formula & space group & theory & remark & cell volume per atom [Å3/atom] & experiment \\
\hline
ISbTe & #12 & B3LYP & it relaxed far from the starting structure & 58.6 & volume = 34.63 Å³/atom (diffraction) \\